Calculated properties

When Ba3P4 (Fdd2) is measured, the volume is 29.74 Å³/atom (diffraction). r2SCAN+rVV10 gives Ba3P4 in Fdd2 a V/N of 30 Å3/atom.
DFT-r2SCAN gives monoclinic Pd3Ag4Au2 in C2/m a V/N of 16 Å3/atom.
r2SCAN+rVV10 gives orthorhombic CeTeSe in Immm a V/N of 29 Å3/atom.
DFT-r2SCAN predicts that Tb5Zr3Ni16As12 in P-62m has a V/N of 15 Å3/atom.
DFT-r2SCAN gives cubic Cu4Al in P213 a V/N of 12 Å3/atom.
DFT-r2SCAN gives cubic ScNiAuIn in F-43m a V/N of 17 Å3/atom.
DFT-r2SCAN gives Y7PS5 in C2/m a V/N of 22 Å3/atom.
DFT-r2SCAN gives cubic LaAu4Sn12 in Im-3 a V/N of 26 Å3/atom.